compound; space group; system; measured; method; remark; highest phonon wavenumber at q = 0 (without LO–TO splitting) [cm^-1]
GaAlNP; No. 156; pressurized to 1.5 GPa; -; DFT-PBEsol; without LO-TO splitting; 692
YSi2; P6/mmm; -; -; DFT (r2SCAN); without LO-TO splitting; 404
Na2MgSn; No. 194; +2% strain along [0001], no Poisson relaxation; -; DFT-PBEsol; without LO-TO splitting; 198
InSb; P4/mmm; -; InSb (zincblende, F-43m): highest zone-centre phonon 179.6 cm⁻¹ (300 K, polarized micro-Raman); PET-MAD-S 1.6 (machine-learned potential); without LO-TO splitting; 123